Calculated properties

HgZnAl6 [P4/mmm, tetragonal], -1.2% biaxial strain in the (110) plane
functional: r²SCAN
remark: doubtful
ΔE vs. the undeformed cell: 2.764 meV/atom

Ca2Co2SiO7 [P-42_1m, tetragonal]
functional: PBE+U
formation energy per atom: -2.53 eV atom⁻¹

zinc-blende GaN [F-43m]
functional: RPBE+D3
remark: without LO-TO splitting
maximum zone-center phonon frequency (no LO-TO splitting): 520 cm⁻¹
observed: highest zone-centre phonon 552 cm⁻¹

Mg2Cd3Te5 [R3m, rhombohedral], +2% uniaxial strain along [0001]
functional: GGA-PBEsol
directionally averaged hole effective mass (harmonic mean): 0.245 m_0
ΔE vs. the undeformed cell: 1.884 meV/atom
longitudinal stress in uniaxial tension (+) or compression (−): 0.953 GPa

Ba3ZrTi2O9 [Pmm2], -2.4% uniaxial strain along [010]
functional: rigid-ion Morse (force field)
remark: doubtful
volume per atom: 13.4 Å^3/atom

ThZn2 [P6/mmm], +3.6% shear strain between [1-100] and [11-20]
functional: GGA-PBEsol
remark: without LO-TO splitting
maximum zone-center phonon frequency (no LO-TO splitting): 206 cm⁻¹

W3MoS4Se4 [Cm], +3% shear strain between [001] and [010]
functional: GFN1-xTB (tight binding)
ΔE vs. the undeformed cell: 3.790 meV/atom
shear stress τ: 2.248 GPa

NbW2CN2 [P3m1, trigonal]
functional: GGA-PBE
remark: doubtful: it includes the strain energy of another functional's geometry
formation energy per atom: -0.11 eV atom⁻¹

TiSiC2 [P6_3mc, hexagonal]
functional: PET-OMat-S (machine-learned potential)
Hill shear modulus: 79.85 GPa
polycrystalline Young's modulus (Hill): 208.7 GPa
elastic modulus C11: 328.6 GPa
elastic modulus C12: 106.3 GPa
elastic modulus C13: 121.6 GPa
elastic modulus C33: 267.4 GPa

Ag2Tl2AsCl [Pmn21], +2% uniaxial strain along [001]
functional: RPBE
density of states within about 0.4 eV of the Fermi energy: 0.121 states/eV per atom

Ba2SrSeO6 [Fm-3m, cubic]
functional: GGA-PBEsol
volume per atom: 14.5 Å^3/atom

hexagonal MnSb, +2% biaxial strain in the (0001) plane
functional: r²SCAN
magnetic moment per atom: 1.78 μB per atom
observed: unstrained MnSb (P63/mmc): saturation moment per atom 1.75 μB

ZrSnS2Se2 [Pm, monoclinic]
functional: PBE+D3(BJ)
a-axis lattice constant: 5.944 angstrom
unit cell dimension b: 3.680 angstrom
c lattice constant: 6.568 angstrom
density: 4.994 g/cm^3
average nearest-neighbour interatomic distance: 2.581 angstrom
angle between the a and c axes of the conventional cell: 91.11 deg

WMoS2Se2 [Pm, monoclinic]
functional: revPBE
remark: doubtful
electron effective mass m*: 0.59 m_0

MgMnPCl [R3m, rhombohedral]
functional: PBE+D3(BJ)
remark: not the ground state
magnetic moment per atom: 1.08 μB per atom

YPb2 [Cmce]
functional: GGA-PBEsol
density of states within about 0.4 eV of the Fermi energy: 0.667 states/eV per atom

RbGaOSe [Pmm2, orthorhombic], on the lattice of KGaOSe
functional: GGA-PBEsol
density of states within about 0.2 eV of the Fermi energy: 0.176 states/eV per atom
mean Fermi speed: 3.958 10⁵ m/s

Ga3AlAsSb3 [P3m1, trigonal], -1% biaxial strain in the (10-10) plane
functional: MACE-MPA-0 (machine-learned potential)
volume per atom: 28.0 Å^3/atom

HfPtS4 [P2/m, monoclinic]
functional: rev-vdW-DF2
mean distance between the sulfur site and the 3 closest atoms: 2.487 angstrom

MgZn2O3 [P-3m1, trigonal], +1.5% biaxial strain in the (0001) plane
functional: HSE06@PBE
theoretical direct band gap: 3.652 eV
observed: MgZn2O3 (alloy, P63mc): band gap 3.99 eV (film, optical transmission)

Ca2AlTaO6 [P4/mmm, tetragonal]
functional: DFT-LDA
volume per atom: 11.3 Å^3/atom

InBN2 [Cm, monoclinic]
functional: GGA-PBEsol
softest optical mode frequency at q = 0 (negative if unstable): 82.96 cm⁻¹

HgF2 [Fm-3m, cubic]
functional: DFT-LDA
volume per atom: 13.5 Å^3/atom
observed: volume 14.17 Å³/atom (diffraction)

γ′-Fe4C [Pm-3m]
functional: LAK
remark: doubtful: it includes the strain energy of another functional's geometry
formation energy per atom: 0.27 eV atom⁻¹